First-principles data

InAg (space group P63/mmc)
functional: MACE-MPA-0 (machine-learned potential)
volume: 23.9 A^3/atom

ZrIrLiAl (space group F-43m)
functional: HSE12s
volume: 15.4 A^3/atom

InGa2Sn (space group Fm-3m)
functional: MS-PBEl
volume: 22.6 A^3/atom

BaP (space group Immm)
functional: DFT-PBEsol
volume: 33.7 A^3/atom

ZrTiTe4 (space group C2/m)
functional: r2SCAN+D3(BJ)
volume: 29.0 A^3/atom

W6IrNi (space group Pm-3)
functional: OFR2
volume: 15.0 A^3/atom

YAuGe (space group P63mc)
functional: rev-vdW-DF2
volume: 21.0 A^3/atom
expt.: volume 20.52 Å³/atom (diffraction)

ordered CaS0.5Te0.5 (space group P4/mmm)
functional: DFT-HSE06
volume: 28.1 A^3/atom

Zr4N (space group Cmmm)
functional: DFT (LDA)
volume: 18.5 A^3/atom

Ra2LaSbO6 (space group R-3), +0.75% uniaxial strain along [11-20]
functional: DFT-PBEsol
volume: 16.4 A^3/atom

ScIn3Se6 (space group R3)
functional: SevenNet-l3i5 (machine-learned potential)
volume: 26.3 A^3/atom

MgPt2In (space group P4/mmm)
functional: DFT-HSE06
volume: 16.5 A^3/atom

NbIr (space group P4/mmm)
functional: DFT-HSE06
volume: 15.6 A^3/atom
expt.: volume 15.67 Å³/atom (diffraction)

Mg2Pd3Zn (space group P4/mmm)
functional: DFT-PBEsol
volume: 14.9 A^3/atom

FrSrF3 (space group Pm-3m)
functional: PET-MAD-S 1.6 (machine-learned potential)
volume: 22.3 A^3/atom

Sn6SiC (space group P3m1), +1.5% biaxial strain in the (0001) plane
functional: DFT (LDA)
volume: 27.1 A^3/atom